Formula; Symmetry; System; Theory; Remark; Atomic volume [A^3/atom]; experimental value
YAlOSe2; P4/nmm; -; HISS+SOC; -; 19.0; -
Sb2SnSe5; #1; (001) biaxial strain, ε = -1.6%; r²SCAN+D3(BJ); -; 32.7; -
Ag2InGa; #123; -; PBEsol; -; 18.2; -
AgCuIn4; P4/mmm; -; PBEsol; -; 22.0; -
TiZn3; #194; -; r2SCAN; -; 14.4; TiZn3 (Pm-3m): volume 15.20 Å³/atom (diffraction)
SrAu2In; R-3m; -; SOGGA11; -; 27.6; -
CoSi2; #140; at 1.5 gigapascals; r2SCAN; -; 11.7; CoSi2 (Fm-3m) at ambient pressure: volume 12.87 Å³/atom (diffraction)
Cd4Be2STe5; #156; -; r²SCAN-L; -; 29.7; -
cubic perovskite SrFeO3; #221; +1.5% [001] uniaxial strain; HSE06; -; 11.4; -
CdMg3SeTe3; #160; at 2 gigapascals; LDA; -; 29.7; -
Ca3Zn2Ga; #123; -; r²SCAN+SOC; -; 24.3; -
HfSiO4; #141; (100) biaxial strain, ε = +1%; PBEsol; -; 10.9; unstrained HfSiO4 (I41/amd): volume 10.73 Å³/atom (diffraction)
SrCoF6; #166; +1.5% [1-100] uniaxial strain; r2SCAN; -; 12.7; -
ReB2-type RuB2; -; -; LDA; -; 8.6; RuB2 (Pmmn): volume 8.97 Å³/atom (diffraction)
TiNbWAg; #47; -; r²SCAN+SOC; -; 16.7; -
AlInGa2As3Sb; #38; (001) biaxial strain, ε = +1.5%; HSE06; -; 26.2; -
Cd3HgSTe3; #156; -0.5% [11-20] uniaxial strain; SOGGA11-X; -; 33.3; -
PbSnSeS; #25; (100) biaxial strain, ε = +2%; SevenNet-l3i5 (machine-learned potential); -; 28.6; -
Ti2V2NiZn; I-4m2; -; SevenNet-l3i5 (machine-learned potential); doubtful: it relaxed to a cell whose proportions differ from the given one's by over 8%; 14.3; -
TiHfGe; P4/nmm; -; r2SCAN; -; 18.3; -
Ti2Ag; I4/mmm; -; GAM; -; 17.7; -
Pb3Ge2HgTe6; #12; -; HSEsol; -; 29.5; -
BeZnTe2; #160; -; mBEEF; -; 25.6; -
InSnF5; #71; (001) biaxial strain, ε = +0.75%; PBEsol; -; 20.6; -
Er2PdAg; P4/mmm; -; PET-OMat-S (machine-learned potential); -; 22.2; -
YScIn2N4; R-3m; +0.8% uniaxial strain along [0001]; r2SCAN; -; 12.9; -
SnHfO3; R-3c; -; r2SCAN; -; 13.6; -
AgGaO2; I-42d; +1.2% uniaxial strain along [110]; PBEsol; -; 13.4; unstrained AgGaO2 (Pna21): volume 13.59 Å³/atom (293 K, diffraction)
Ga2C; #164; -; r²SCAN-L; -; 13.0; -
Ru2Ge3; P-4c2; at 12 GPa; PET-MAD-S 1.6 (machine-learned potential); -; 14.3; Ru2Ge3 (P-4c2) at ambient pressure: volume 14.76 Å³/atom (diffraction)
zinc-blende SiGe; #216; -; SevenNet-0 (machine-learned potential); -; 21.9; -
SrNiSO6; #149; -; PBEsol; -; 11.4; -